Computed values

## NaBa4Sb3O12 (Im-3m)
BLYP results
cell volume per atom: 15.4 Å³/atom
expt.: volume = 14.18 Å³/atom (298 K, diffraction)

## Na3VB6O13 (P2_12_12_1)
DFT-HSE06 results
remark: it relaxed far from the starting structure
cell volume per atom: 10.9 Å³/atom
expt.: volume = 10.77 Å³/atom (273 K, diffraction)

## Ti3SiC2 (P63/mmc)
DFT-PBE results
vL: 9.09 km s⁻¹
transverse sound speed cT: 5.58 km s⁻¹
θ_Debye: 799 K
expt.: longitudinal speed of sound = 9.19 km/s (at room temperature, by resonant ultrasound spectroscopy, on a polycrystal), transverse speed of sound = 5570 m/s, or 5.57 km/s (312 MAX phase), Debye temperature = 700 K

## GdIn3 (Pm-3m)
PET-OMat (a learned potential that was trained on PBE), at its own relaxed structure and not DFT's results
formation enthalpy: -0.47 eV atom⁻¹

## rock-salt ThC
PET-OMat (a learned potential that was trained on PBE), at its own relaxed structure and not DFT's results
cell volume per atom: 19.2 Å³/atom

## tongbaite (Cr3C2)
OFR2 results
formation enthalpy: -0.15 eV atom⁻¹
expt.: formation enthalpy = -85.35 kJ/mol

## scheelite-type NaIO4 (I41/a)
r²SCAN+rVV10 results
cell volume per atom: 13.5 Å³/atom
expt.: volume = 14.18 Å³/atom (diffraction)

## BaNiF4 (Cmc2_1)
HSEsol results
computed E_gap: 5.99 eV

## SrHfO3 (Pnma)
r²SCAN+D4 results
unit-cell edge length a: 5.788 Å
unit-cell parameter b: 8.150 Å
length of lattice vector c: 5.758 Å
expt.: a = 4.069 Å (perovskite, on the paper's own axes)

## monoclinic Cu6Sn5
HSEsol results
unit-cell edge length a: 10.931 Å
unit-cell parameter b: 7.206 Å
length of lattice vector c: 9.772 Å
unit cell parameter beta: 98.79 °
expt.: a = 11.022, b = 7.282, c = 9.827 Å (on the paper's own axes)

## BaFe12O19 (P63/mmc), on the r2SCAN+U structure
r²SCAN+U with independent particles and HSE06's gap, where absorption reaches 1 per μm results
remark: by direct transitions alone, 0.49 eV above the indirect gap
computed optical bandgap: 3.17 eV

## URu2Si2 (I4/mmm)
HSEsol results
unit-cell edge length a: 4.128 Å
length of lattice vector c: 9.450 Å
expt.: a = 4.13, c = 9.6 Å (diffraction)

## MnSiO3 (P21/c)
r²SCANh results
remark: in its own antiferromagnetic order
magnetization M: 0.00 Bohr magnetons per atom

## cubic perovskite KZnF3
rev-vdW-DF2 results
formation enthalpy: -2.67 eV atom⁻¹

## Ta2AlC MAX phase (P6_3/mmc)
DFT-PBEsol results
cell volume per atom: 14.1 Å³/atom

## beta-Ga2O3 (C2/m)
r²SCANh results
computed smallest direct gap: 4.05 eV
expt.: smallest direct gap = 4.9 eV (β, ARPES)